Calculated properties

GeNiPd (P4/nmm), -1% uniaxial strain parallel to [001] | r²SCAN | a-axis length 3.623 Å | cell parameter along the c axis 6.152 Å | mass density 9.780 g/cm³ | average nearest-neighbor distance 2.382 Å | shortest Ni–X distance (X in the first shell) 2.352 Å | d_max from Ni to its first coordination shell 2.562 Å [lab value: unstrained GeNiPd (PbFCl type, P4/nmm): a = 3.595, c = 6.272 Å (X-ray diffraction), density 9.74 g/cm³ (X-ray density, X-ray diffraction)]
antifluorite dicalcium germanide | r²SCAN | a-axis length 7.172 Å | mass density 2.751 g/cm³ | average nearest-neighbor distance 3.106 Å
AgAl2Pd (P4/mmm) | r²SCAN | a-axis length 3.056 Å | cell parameter along the c axis 6.473 Å | mass density 7.367 g/cm³ | average nearest-neighbor distance 2.666 Å
ordered Sn0.1Ge0.3Si0.6 (Imm2), (100) in-plane biaxial strain of -3% | r²SCAN | a-axis length 4.040 Å | unit-cell edge length b 3.847 Å | cell parameter along the c axis 27.29 Å | mass density 3.955 g/cm³ | average nearest-neighbor distance 2.371 Å | shortest Ge–X distance (X in the first shell) 2.357 Å
MnRhTe (F-43m) | GGA-PBEsol | a-axis length 6.060 Å | mass density 8.519 g/cm³ | average nearest-neighbor distance 2.624 Å
Al5GaP6 (P-4m2) | r²SCAN | a-axis length 3.869 Å | cell parameter along the c axis 16.39 Å | mass density 2.643 g/cm³ | average nearest-neighbor distance 2.368 Å | shortest Al–X distance (X in the first shell) 2.365 Å | d_max from Al to its first coordination shell 2.369 Å
Ag3As2O8Sc (C2/m), +3% uniaxial strain parallel to [010] | r²SCAN | a-axis length 9.011 Å | unit-cell edge length b 5.907 Å | cell parameter along the c axis 7.151 Å | mass density 5.660 g/cm³ | average nearest-neighbor distance 1.834 Å | shortest Sc–X distance (X in the first shell) 2.090 Å
ordered Ga0.25Al0.75N (P3m1), under an applied pressure of 10 GPa | r²SCAN | a-axis length 3.081 Å | cell parameter along the c axis 9.916 Å | mass density 4.210 g/cm³ | average nearest-neighbor distance 1.871 Å | shortest Ga–X distance (X in the first shell) 1.898 Å | d_max from Ga to its first coordination shell 1.940 Å
LaRuIrGa2 (I-4m2) | r²SCAN | a-axis length 4.410 Å | cell parameter along the c axis 9.682 Å | mass density 10.08 g/cm³ | average nearest-neighbor distance 2.632 Å
ordered Cd0.75Zn0.25Se (R3m), under an applied pressure of 4 GPa | HSE | a-axis length 4.161 Å | cell parameter along the c axis 41.19 Å | mass density 5.795 g/cm³ | average nearest-neighbor distance 2.532 Å | shortest Se–X distance (X in the first shell) 2.419 Å | d_max from Se to its first coordination shell 2.599 Å
InSb2Sn (R-3m) | r²SCAN | a-axis length 4.311 Å | cell parameter along the c axis 21.29 Å | mass density 6.936 g/cm³ | average nearest-neighbor distance 3.056 Å
AsGa2In2N3 (Cm) | r²SCAN | a-axis length 13.41 Å | unit-cell edge length b 3.435 Å | cell parameter along the c axis 6.243 Å | mass density 6.303 g/cm³ | average nearest-neighbor distance 2.086 Å | ∠(a, c) of the conventional cell 117.1 deg
Br6KNaPb2 (R3), +1.6% uniaxial strain parallel to [1-100] | r²SCAN | a-axis length 7.871 Å | cell parameter along the c axis 20.46 Å | mass density 4.387 g/cm³ | average nearest-neighbor distance 3.034 Å | shortest Pb–X distance (X in the first shell) 3.009 Å | d_max from Pb to its first coordination shell 3.071 Å
SnO2 (Cc) | HSE | a-axis length 5.767 Å | unit-cell edge length b 10.11 Å | cell parameter along the c axis 9.619 Å | mass density 3.572 g/cm³ | average nearest-neighbor distance 1.926 Å | ∠(a, c) of the conventional cell 90.94 deg [lab value: SnO2 (cassiterite, P42/mnm): density 6.9 g/cm³ (specific gravity)]
ordered AlAs0.25Sb0.75 (Amm2), under an applied pressure of 2 GPa | r²SCAN | a-axis length 4.240 Å | unit-cell edge length b 8.484 Å | cell parameter along the c axis 11.98 Å | mass density 4.222 g/cm³ | average nearest-neighbor distance 2.550 Å | shortest Al–X distance (X in the first shell) 2.485 Å
AgAuIn2Ni (P3m1) | r²SCAN | a-axis length 4.453 Å | cell parameter along the c axis 5.532 Å | mass density 10.37 g/cm³ | average nearest-neighbor distance 2.684 Å
tantalum monoarsenide (I4_1md), under an applied pressure of 8 GPa | GGA-PBEsol | a-axis length 3.399 Å | cell parameter along the c axis 11.38 Å | mass density 12.93 g/cm³ | average nearest-neighbor distance 2.564 Å | shortest Ta–X distance (X in the first shell) 2.564 Å | d_max from Ta to its first coordination shell 2.575 Å [lab value: TaAs (body-centred tetragonal NbAs type, I41md) at ambient pressure: a = 3.435, c = 11.641 Å (literature crystal structure determination)]
Sc3As2S (P-3m1) | r²SCAN | a-axis length 3.815 Å | cell parameter along the c axis 9.331 Å | mass density 4.473 g/cm³ | average nearest-neighbor distance 2.689 Å | shortest S–X distance (X in the first shell) 2.689 Å | d_max from S to its first coordination shell 2.689 Å
C2SiTi (Pmn2_1) | r²SCAN | a-axis length 3.175 Å | unit-cell edge length b 6.589 Å | cell parameter along the c axis 4.472 Å | mass density 3.549 g/cm³ | average nearest-neighbor distance 1.927 Å
Li2O (Pnma), +0.5% uniaxial strain along [010] | r²SCAN | a-axis length 5.052 Å | unit-cell edge length b 3.105 Å | cell parameter along the c axis 5.808 Å | mass density 2.178 g/cm³ | average nearest-neighbor distance 1.939 Å | shortest O–X distance (X in the first shell) 1.937 Å [lab value: unstrained Li2O (Fm-3m): density 2.013 g/cm³ (given as specific gravity)]
Ca2O4Pt (Cmmm) | r²SCAN | a-axis length 6.782 Å | unit-cell edge length b 9.212 Å | cell parameter along the c axis 3.229 Å | mass density 5.585 g/cm³ | average nearest-neighbor distance 2.141 Å
Ti (P6/mmm), +1.2% uniaxial strain along [1-100] | r²SCAN | a-axis length 4.604 Å | cell parameter along the c axis 2.821 Å | mass density 4.643 g/cm³ | average nearest-neighbor distance 2.697 Å | shortest Ti–X distance (X in the first shell) 2.636 Å | d_max from Ti to its first coordination shell 3.017 Å [lab value: unstrained Ti (P6/mmm): a = 4.627, c = 2.83 Å (polycrystal, X-ray diffraction); unstrained Ti (hex, P63/mmc): density 4.51 g/cm³]
Ag4Cu (Fmmm) | GGA-PBEsol (remark: doubtful: the k-mesh, or the interpolation on it, may be too coarse) | a-axis length 4.024 Å | unit-cell edge length b 4.037 Å | cell parameter along the c axis 19.22 Å
Hf2S2Se4Ti (P3m1), (0001) in-plane biaxial strain of -3% | r2SCAN+D3(BJ) | a-axis length 3.536 Å | cell parameter along the c axis 18.37 Å | mass density 6.551 g/cm³ | average nearest-neighbor distance 2.563 Å | shortest S–X distance (X in the first shell) 2.519 Å | d_max from S to its first coordination shell 2.521 Å